Calculated properties

When ordered In0.8Al0.2Sb in R3m is calculated with MACE-MPA-0 (machine-learned potential), the lowest zone-center optical phonon frequency (negative if imaginary) is 25.31 cm-1.

We ran GGA-PBEsol on HfVO4 in Pc (-1.5% biaxial strain in the (010) plane) and found that its density of electronic states g(E) within roughly 0.4 eV on either side of the Fermi level is 0.347 states/eV per atom, its spin polarization around the Fermi energy is 97.17 %, its maximum local spin moment is 0.743 μ_B, its total energy per atom referenced to zero strain is 4.856 meV/atom and its mean in-plane stress σ∥ (positive = tensile) is -5.061 GPa.

We ran HSE06@PBE on CaPbZr2O6 in P4/mmm and found that its theoretical energy gap is 4.16 eV.

When CaFCl in P63/mmc (+2% biaxial strain in the (11-20) plane) is calculated with r²SCAN, the total (electronic + ionic) dielectric constant is 26.6.

When paraelectric LiNbO3 (at 4.5 GPa) is calculated with GGA-PBEsol, the atomic volume is 10.3 Å³/atom. In the lab, LiNbO3 (R-3c) at ambient pressure shows a volume of 10.29 Å³/atom (diffraction).

When CSi2N4 in P21/m (+2% uniaxial strain along [010]) is calculated with GGA-PBEsol (remark: without LO-TO splitting), the maximum zone-center phonon frequency (no LO-TO splitting) is 1198 cm-1.

We ran optB88-vdW on Ga2NP in R3m and found that its theoretical energy gap is 0.00 eV.

We ran HSE on Al2NP in P3m1 and found that its theoretical energy gap is 0.19 eV.

When cubic diamond (C) (+3% biaxial strain in the (110) plane) is calculated with GGA-PBE, the lowest zone-center optical phonon frequency (negative if imaginary) is 1183 cm-1.

We ran vdW-DF-cx on TiCrN2 in P3m1 (+1.5% uniaxial strain along [0001], other dimensions held) and found that its density of electronic states g(E) within roughly 0.2 eV on either side of the Fermi level is 0.659 states/eV per atom, its mean Fermi velocity ⟨vF⟩ is 3.344 10⁵ m/s, its spin polarization around the Fermi energy is -16.88 % and its maximum local spin moment is 2.138 μ_B.

When Al2O3 in Pnnm (at 8 GPa) is calculated with GGA-PBE (remark: without LO-TO splitting), the maximum zone-center phonon frequency (no LO-TO splitting) is 1179 cm-1. In experiments on Al2O3 (corundum, R-3c) at ambient pressure, the highest zone-centre phonon is 751 cm⁻¹ (ceramic, Raman backscattering).

When BiSe in P63/mmc (on the lattice of InSe) is calculated with GGA-PBEsol (remark: doubtful), the density of electronic states g(E) within roughly 0.2 eV on either side of the Fermi level is 0.519 states/eV per atom and the mean Fermi velocity ⟨vF⟩ is 7.126 10⁵ m/s.

We ran GGA-PBEsol on HgSiBi2 in P3m1 (at 6 GPa) and found that its density of electronic states g(E) within roughly 0.2 eV on either side of the Fermi level is 0.474 states/eV per atom and its mean Fermi velocity ⟨vF⟩ is 5.374 10⁵ m/s.

We ran WC on HfTiSn2O8 in P3m1 and found that its theoretical energy gap is 3.71 eV.

When RuO4 in C2/c (+1.6% uniaxial strain along [001], other dimensions held) is calculated with PET-OMAD-S+D3(BJ) (machine-learned potential), the total energy per atom referenced to zero strain is 0.317 meV/atom and the tension-positive uniaxial stress is 0.364 GPa.

We ran r²SCAN on CaSc2Ge2 in P4mm (remark: doubtful) and found that its CBM effective mass is 2.32 m0.

When TiMoN2 in R-3m is calculated with PET-OMAD-S (machine-learned potential), the Hill shear modulus is 117.7 GPa, the VRH Young's modulus is 311.8 GPa, the elastic stiffness c11 is 440.7 GPa, the elastic stiffness c12 is 200.9 GPa, the elastic stiffness c13 is 249.8 GPa and the elastic stiffness c33 is 381.4 GPa.

When half-Heusler HfNiSi is calculated with PET-OMat-S (machine-learned potential), the atomic volume is 16.0 Å³/atom.

When CsInS2 in I4/mcm is calculated with GGA-PBEsol (remark: without LO-TO splitting), the maximum zone-center phonon frequency (no LO-TO splitting) is 325 cm-1.

When a two-dimensional crystal of SnBi2Te4 is calculated with GGA-PBE, the in-plane ⟨Y2D⟩ is 68.27 N/m.

We ran LDA on Nb3RuCN2 in I4mm (at 6 GPa) and found that its density of electronic states g(E) within roughly 0.2 eV on either side of the Fermi level is 0.574 states/eV per atom.

We ran r²SCAN on InGa2Al3P6 in P31m and found that its formation enthalpy is -0.60 eV per atom.

When SnGeSi4O12 in C2 (-1.6% biaxial strain in the (001) plane) is calculated with SevenNet-l3i5 (machine-learned potential), the total energy per atom referenced to zero strain is 1.531 meV/atom and the mean in-plane stress σ∥ (positive = tensile) is -1.108 GPa.

We ran GGA-PBEsol on RuVO4 in Cmmm (remark: doubtful: it includes the strain energy of another functional's geometry) and found that its formation enthalpy is -1.77 eV per atom.

When zinc-blende BaS is calculated with GGA-PBE, the ΔE relative to the B1 phase is 229.2 meV/atom.

We ran TPSS on HfZrW2Mo2 in Imm2 (at 6 GPa) and found that its theoretical energy gap is 0.00 eV.

When BaSrTi2O6 in Pm (+1.6% biaxial strain in the (100) plane) is calculated with GGA-PBEsol, the total energy per atom referenced to zero strain is 3.705 meV/atom and the mean in-plane stress σ∥ (positive = tensile) is 3.256 GPa.

When TaNbNi2Al4 in Cm (at 2.5 GPa) is calculated with WC, the theoretical energy gap is 0.00 eV.

When K2CaC2O6 in R-3m is calculated with mBJ (remark: doubtful), the harmonic average of the effective mass of holes over crystal directions is 3.106 m0.

When ordered Ge0.5Si0.5O2 in P21/c is calculated with GW (G0W0@PBEsol), the theoretical direct gap Eg,dir is 5.513 eV.

When KMgH3 in Pm-3m (+1.5% biaxial strain in the (001) plane, other dimensions held) is calculated with PBE+D3, the theoretical direct gap Eg,dir is 4.330 eV.

We ran LDA on Sn2SSe3 in P3m1 (on the lattice of W2SSe3) and found that its density of electronic states g(E) within roughly 0.2 eV on either side of the Fermi level is 0.558 states/eV per atom.